Calculated properties

According to DFT-HSE06, Cd₂PbSeSnTe₃ [Pm] (remark: doubtful: it includes the strain energy of another functional's geometry) has a mixing energy relative to Pb₂Cd₂SeTe₃ and Sn₂Cd₂SeTe₃ in the Pm structure of -3.054 meV/atom. According to WC, As₂B₃GaSb₂ [Cm] (uniaxial strain ε = -1% along [010]) has a calculated band gap of 0.00 eV. At the DFT-r2SCAN level, BeCd₂S₈Zn₅ [R3m] shows a calculated lowest direct bandgap of 2.118 eV. At the DFT (LDA) level, Cs3KAu2AsP [Pm] shows a calculated lowest direct bandgap of 0.750 eV. According to rVV10, TiTeHBr [R3m] has an average electron effective mass of 1.02 m_0. According to GFN1-xTB (tight binding), PbSi₅Sn₂ [P4̄2m] (uniaxial strain ε = -0.75% along [001]) (remark: without LO-TO splitting) has a highest Γ-point phonon frequency of 417 cm⁻¹. According to DFT-PBEsol, CsHHfF6 [P1] (on the lattice of TlHHfF6) has a ⟨dNN⟩ of 1.773 Å and an average distance from the Cs site to its 7 nearest neighbors of 3.012 Å. According to DFT-PBEsol, CoMnNiPt [Pmmm] (-1.5% (001) biaxial strain) has a magnetization M of 1.06 μB/atom. At the DFT-PBEsol level, In₂Nb₂NiPdZn₂ [P4̄m2] shows a bulk modulus of 146 GPa. At the DFT-HSE06 level, Ba₂S₄Si [P2₁/m] shows an average distance from the Ba site to its 6 nearest neighbors of 3.244 Å. At the WC level, AlGeSc [Cmcm] shows a volume per atom of 17.7 Å^3/atom. At the DFT-HSE06 level, BCaLiO₃ [P1̄] shows a calculated lowest direct bandgap of 6.607 eV. At the HLE16 level, Hf₂O₇Ra₂Sr [I4/mmm] (remark: doubtful) shows a hole eff. mass (directional harmonic avg.) of 2.187 m_0. At the LAK level, LaPd2Ga3 [P6/mmm] shows an E_f of -0.76 eV/atom. When FeS2 (Pnnm) at ambient pressure is measured, the volume is 13.61 Å³/atom (diffraction). At the DFT-PBEsol level, orthorhombic FeS₂ (under an applied pressure of 8 GPa) shows a volume per atom of 12.5 Å^3/atom. At the DFT (LDA) level, CsGeI₆Sb [P312] (under an applied pressure of 3 GPa) shows a volume per atom of 38.7 Å^3/atom. At the r2SCAN+SOC level, M'-O₄TaY (-1.5% (010) biaxial strain, out-of-plane dimension fixed) shows an E(ε) − E(0) of 8.042 meV/atom and an average in-plane stress (tensile positive) of -7.239 GPa. At the r2SCAN-L level, B2 MnNi [Pm3̄m] (uniaxial strain ε = +3% along [111]) shows a magnetization M of 2.27 μB/atom. At the PET-OMat-S+D3(BJ) (machine-learned potential) level, HgSe₂Te₃Zn₄ [R3m] (uniaxial strain ε = +2.4% along [112̄0]) (remark: without LO-TO splitting) shows a highest Γ-point phonon frequency of 215 cm⁻¹. Measurements on InLaO3 (Pnma) find a volume of 13.97 Å³/atom (295 K, diffraction). According to DFT (LDA), InLaO₃ [R3̄c] has a volume per atom of 13.5 Å^3/atom. According to DFT-PBEsol, M-type LuO₄Ta (uniaxial strain ε = -0.5% along [001]) has an E(ε) − E(0) of 0.264 meV/atom and a longitudinal stress in uniaxial tension (+) or compression (−) of -1.437 GPa. According to DFT-r2SCAN, TiVGe [P4/nmm] has a mean density of states in a window of roughly ±0.2 eV centred on EF of 0.527 states/eV per atom, a directionally averaged bare plasma frequency of 3.836 eV, a basal-plane Drude plasma energy ħω_p of 4.252 eV, an ωp ∥ c of 2.825 eV, a direction-averaged ρλ of 13.60 10⁻¹⁶ Ω m² and an in-plane ρλ product of 11.65 10⁻¹⁶ Ω m². According to r2SCAN+rVV10, GaNaO₂ [R3̄m] (+3% (0001) biaxial strain) has an E(ε) − E(0) of 20.55 meV/atom and an average in-plane stress (tensile positive) of 10.34 GPa. At the DFT-r2SCAN level, F₂Ge₄KMg₂NaO₁₀ [C2/m] (at the lattice parameters of KNaMg₂Si₄O₁₀F₂) shows a lowest optical-branch frequency at the BZ center (negative for an imaginary mode) of 72.39 cm⁻¹.